DFT results

Pd (space group Fm-3m) / GGA-PBEsol / bulk modulus 205 GPa; vs measured: bulk modulus 181 GPa
rocksalt ScN / GGA-PBEsol / bulk modulus 214 GPa; vs measured: bulk modulus 221 GPa (powder, synchrotron XRD in a diamond anvil cell to 53.9 GPa)
TiNbMo2 (space group C2/m, #12) / PET-OMat-S (machine-learned potential) / bulk modulus 188 GPa
Sc2GaN3 (space group Immm, #71) / GGA-PBE / bulk modulus 196 GPa
TaSiC2 (space group P3m1, #156) / PET-OMat-S (machine-learned potential) / bulk modulus 189 GPa
HfNbN2 (space group P4/mmm) / GGA-PBE / bulk modulus 287 GPa
RuCoAl2 (space group P4/mmm, #123) / SevenNet-l3i5 (machine-learned potential) / bulk modulus 194 GPa
Cd2Hg6S5Se3 (space group P3m1) / Stillinger-Weber (force field) / bulk modulus 61 GPa
Al3PAs2 (space group I-4m2) / PET-OMAD-S (machine-learned potential) / bulk modulus 72 GPa
GeSb2S4 (space group R3m, #160) / rVV10 / bulk modulus 40 GPa
RuIrNi (space group P3m1, #156) / PET-OMat-S (machine-learned potential) / bulk modulus 264 GPa
RuPtRh2Al8 (space group C2/m, #12) / PET-OMat-S (machine-learned potential) / bulk modulus 128 GPa
Au10SnBi (space group C2) / MACE-MPA-0 (machine-learned potential) / bulk modulus 103 GPa
monoclinic InSe / PBE+D3 (remark: doubtful: it relaxed to a cell whose proportions differ from the given one's by over 8%) / bulk modulus 29 GPa; vs measured: bulk modulus 44 GPa (equation-of-state fit)
Ga5PAs4 (space group I-4, #82) / MACE-MPA-0 (machine-learned potential) / bulk modulus 70 GPa
BePbAs2 (space group R3m, #160) / PET-MAD-S 1.6 (machine-learned potential) / bulk modulus 57 GPa
cubic perovskite PbGeO3 / vdW-DF2 / bulk modulus 113 GPa; vs measured: bulk modulus 196 GPa (powder, Birch-Murnaghan fit to diamond-anvil-cell P-V data)
L12 PdCu3 / PW91 / bulk modulus 160 GPa
AuCu3-type ScIn3 / SevenNet-l3i5 (machine-learned potential) / bulk modulus 58 GPa
Cd2BeSe3 (space group P3m1, #156) / DFT-LDA / bulk modulus 64 GPa
BaSrNb2O6 (space group Fm-3m, #225) / vdW-DF-cx / bulk modulus 186 GPa
LiCs3BrICl2 (space group P4/mmm, #123) / PET-OMat-S (machine-learned potential) / bulk modulus 11 GPa
MoSiC2 (space group P-4m2, #115) / PET-OMat-S (machine-learned potential) / bulk modulus 208 GPa
Al2AsSb (space group P-4m2) / GGA-PBE / bulk modulus 57 GPa
Hg5SeTe4 (space group R3m, #160) / MACE-MPA-0 (machine-learned potential) / bulk modulus 38 GPa
Y2Te2S (space group R-3m, #166) / PBE+D3(BJ) / bulk modulus 32 GPa
graphite (C) (space group P63/mmc, #194) / rev-vdW-DF2 / bulk modulus 159 GPa; vs measured: bulk modulus 36 GPa (graphite)
diaspore (HAlO2) (space group Pnma) / MACE-MPA-0+D3(BJ) (machine-learned potential) / bulk modulus 154 GPa; vs measured: bulk modulus 145.3 GPa (ultrasonics by Haussühl)
MnFe6Pd (space group P4/mmm, #123) / MACE-MPA-0 (machine-learned potential) / bulk modulus 153 GPa
Mn3Fe5 (space group Cmm2, #35) / MEAM (force field) / bulk modulus 160 GPa
ZrWSi4 (space group P2) / MACE-MPA-0 (machine-learned potential) / bulk modulus 197 GPa
marcasite-type RuP2 (space group Pnnm, #58) / PET-MAD-S 1.6+D3(BJ) (machine-learned potential) / bulk modulus 148 GPa